| crystal | space group | system | method | remark | ρ(300 K) [uOhm cm] | measured |
|---|---|---|---|---|---|---|
| LaAg3In2 | Cmmm | - | DFT (r2SCAN) | - | 21 | - |
| VMo2B2 | P4/mbm | - | DFT-PBEsol | - | 23 | - |
| Hf2CS | R3m, #160 | - | DFT (r2SCAN) | doubtful | 36 | - |
| IrPdGeSi | Pmn21, #31 | - | DFT-PBEsol | - | 40 | - |
| HfZrAu2 | P4mm, #99 | - | DFT (r2SCAN) | - | 17 | - |
| HfZrZnAg | P4mm | on the lattice of HfZrAuAg | DFT (r2SCAN) | - | 25 | - |
| Nb2AsP | Imm2, #44 | - | DFT-PBEsol | doubtful | 24 | - |
| rock-salt ZrN | Fm-3m, #225 | -3% biaxial strain in the (111) plane | DFT (r2SCAN) | - | 13 | unstrained ZrN (fcc, Fm-3m): resistivity = 21 μΩ cm |
| Sr2Cu2InSi | P4mm, #99 | - | DFT-PBEsol | - | 35 | - |
| A15 Nb3Sb | - | +2.4% biaxial strain in the (110) plane, other dimensions held | DFT-PBEsol | - | 74 | unstrained Nb3Sb (Pm-3n): resistivity = 72 μΩ cm (single crystal, 300 K, four-probe ac) |
| Pt3Ag | P-6m2, #187 | - | DFT-PBEsol | - | 11 | - |
| MoRh6Sn | P4/mmm, #123 | on the lattice of MoRh6Ga | DFT-PBEsol | - | 13 | - |
| HfGaZn | Imma | on the lattice of HfGaAl | DFT-PBEsol | - | 27 | - |
| YZrB4 | P6/mmm | 1 + 1 superlattice | DFT (r2SCAN) | - | 9 | - |
| Sr2TiAlO6 | Fm-3m | - | DFT (r2SCAN) | - | 30 | - |
| Zn3Al | Pm-3m, #221 | - | DFT-PBEsol | - | 4 | - |
| Ta2WCN2 | Cm, #8 | - | DFT-PBEsol | doubtful | 21 | - |
| VW2C2N | Amm2, #38 | - | DFT-PBEsol | - | 17 | - |
| Zr4AsC2S | P-6m2, #187 | on the lattice of Zr4AsN2S | DFT-PBEsol | - | 27 | - |
| TiIr6Rh | Fm-3m, #225 | - | DFT (r2SCAN) | - | 10 | - |
| Y2ZnNiB2N2 | P-4m2, #115 | - | DFT-PBEsol | - | 20 | - |
| BaPdSiGe2 | I4mm, #107 | - | DFT-PBEsol | - | 18 | - |
| Zr2AgIn | Cmmm, #65 | - | DFT (r2SCAN) | - | 25 | - |
| EuGe2-type BaSi2 | - | -2.4% uniaxial strain along [11-20], other dimensions held | DFT-PBEsol | - | 26 | - |